Calculated properties

Within DFT-r2SCAN, Bi4TeS2 (R3m) is found to have a formation energy from the elements of -0.24 eV/atom.

Within r²SCAN+rVV10, Cs2PdF6 (P-3m1) is found to have a shear modulus of 15 GPa and a tensile modulus of 38 GPa.

Within r²SCAN+U, monoclinic K2Fe(SO4)F2 (P2_1/m) is found to have a ρ of 2.92 g/cm3 and an energy relative to the most stable decomposition products of 14 meV atom⁻¹.

Within DFT-PBE, tetragonal Co2IrPd2 (I4/mmm) is found to have a net magnetisation μ0M calculated with the PBE functional of 0.83 T.

Within r²SCAN+rVV10, rhombohedral Rb3Sb7 (R3c) is found to have a cell volume per atom of 42.1 A^3/atom.

monoclinic MgMnP2O7 (C2) was studied in DFT-r2SCAN, where its formation energy from the elements equals -2.56 eV/atom.

orthorhombic Y3AsTe2Cl2 (Cmmm) was studied in r²SCAN+rVV10, where its cell volume per atom equals 29.6 A^3/atom.

cubic Hf2MnOs (Fm-3m) (double counting: fixed, kelvin: 600) was studied in PBEsol+DMFT at 600 K with a fixed double counting, where its spectral weight on magnetic ions normalised to the total at the poorer edge of the DMFT energy gap, assigned 0 if there is no gap or a broad band sets it equals 0.0 %.

Within r²SCAN+rVV10, tetragonal CsSr2BrCl4 (I4/mcm) is found to have a calculated E_gap of 5.53 eV.

tetragonal Sr2NiNbO6 (I4/m) was studied in DFT-r2SCAN (remark: the magnetic order is undecided), where its maximum local moment m_max equals 0.92 μB, its magnetization equals 0.00 T, its unsigned degree of spin polarisation at EF equals 0.0 % and its magnetic energy difference ΔE = E_other − EFM (lowest-energy other order) equals -1 meV per magnetic atom.

Within DFT-r2SCAN, VCl2 (Pnnm) is found to have a maximum local moment m_max of 2.45 μB, a magnetization of 0.00 T and a magnetic energy difference ΔE = E_other − EFM (lowest-energy other order) of -9.3 meV per magnetic atom.

Within r²SCAN+U, orthorhombic Ni3MoO4(TeO3)2 (P2_12_12_1) is found to have a cell volume per atom of 13.9 A^3/atom. Measurements on it find a volume of 13.81 Å³/atom (293 K, diffraction).

Within DFT-r2SCAN, cubic Ni2BeGe (Fm-3m) is found to have a ρ of 7.88 g/cm3, an energy relative to the most stable decomposition products of 82 meV atom⁻¹, an energy of cohesion of 4.53 eV/atom and an electronic density of states at the Fermi level N(EF) of 0.42 per eV per atom.

Within DFT-PBE, orthorhombic LiCa2Si3 (Fmmm) is found to have a net spin moment of 0.00 Bohr magnetons per atom.

Within DFT-r2SCAN, Sr7Co2O10 (Immm) is found to have a ρ of 5.14 g/cm3, an energy relative to the most stable decomposition products of 36 meV atom⁻¹ and an energy of cohesion of 5.19 eV/atom.

Cs2WMn2As4 (P42/nnm) was studied in r²SCAN+rVV10, where its maximum local moment m_max equals 3.97 μB, its magnetization equals 0.00 T, its unsigned degree of spin polarisation at EF equals 0.0 % and its magnetic energy difference ΔE = E_other − EFM (lowest-energy other order) equals -40.5 meV per magnetic atom.

AgOsF6 (R-3) was studied in DFT-r2SCAN, where its maximum local moment m_max equals 1.40 μB, its magnetization equals 0.00 T and its magnetic energy difference ΔE = E_other − EFM (lowest-energy other order) equals -2 meV per magnetic atom.

Within DFT-r2SCAN, monoclinic Na5Pd6Pb3 (Cm) is found to have a net spin moment of 0.00 Bohr magnetons per atom.

Within DFT-r2SCAN, monoclinic CaVO3 (C2/c) is found to have a ρ of 3.55 g/cm3, an energy relative to the most stable decomposition products of 133 meV atom⁻¹ and an energy of cohesion of 5.95 eV/atom. Experiment gives CaVO3 (perovskite type, Pnma) a density of 4.291 g/cm³ (X-ray cell volume).

tetragonal BaMnRuAs2 (P4/mmm) was studied in DFT-r2SCAN, where its net spin moment equals 0.00 Bohr magnetons per atom.

orthorhombic ZrNiBe2 (Cmcm) was studied in the learned potential PET-OMATPES, at its own relaxed structure and not DFT's, where its MLIP-relaxed volume equals 12.38 A^3/atom, its ML-potential energy of formation for structures optimised with the same potential equals -0.298 eV/atom and its energy relative to competing phases from a machine-learning potential at its own optimized geometries equals 88 meV atom⁻¹.

Within r²SCAN+rVV10, cubic In2ZrCl6 (Fm-3m) is found to have a ρ of 3.63 g/cm3, an energy relative to the most stable decomposition products of -43 meV atom⁻¹ and an energy of cohesion of 3.82 eV/atom.

monoclinic LiCa2VN3 (C2/m) was studied in r²SCAN+rVV10, where its cell volume per atom equals 12.9 A^3/atom.

Within DFT-PBEsol, trigonal Li5TlS4 (P-3m1) is found to have a ρ of 3.33 g/cm3.